rev-vdW-DF2 gives CdSn3S4 in P4mm a theoretical density of 4.991 g/cc, an average distance from each atom to its closest neighbor of 2.656 Å, a length of lattice vector a of 7.045 Å, a lattice parameter c of 4.001 Å and an avg. NN distance at the S site (4 neighbors) of 2.730 Å.

RPBE gives Sn2N2S in P6_3/mmc a heat of formation of 0.28 eV atom⁻¹.

LDA gives TiNbO4 in Cmmm a density of electronic states g(E) within roughly 0.2 eV on either side of the Fermi level of 0.590 states/eV per atom.

PBE predicts that PbHgSSe in Pmm2 (remark: doubtful: the gap is so narrow that the bands may be inverted) has a harmonic average of the effective mass of holes over crystal directions of 0.899 m_e.

PBEsol predicts that EuLaO3 in P3m1 has a heat of formation of -3.25 eV atom⁻¹.

LDA gives ZrHfO4 in Pc (-1% isotropic strain within the (100) plane) (remark: doubtful) a harmonic average of the effective mass of holes over crystal directions of 2.748 m_e.

LDA predicts that VMnAs2 in P-3m1 has a net spin moment of 0.72 μ_B/atom.

rSCAN predicts that C15 Ni2Hf in Fd-3m has a volume per atom of 13.5 Å3/atom. As measured, it has a volume of 13.72 Å³/atom (diffraction).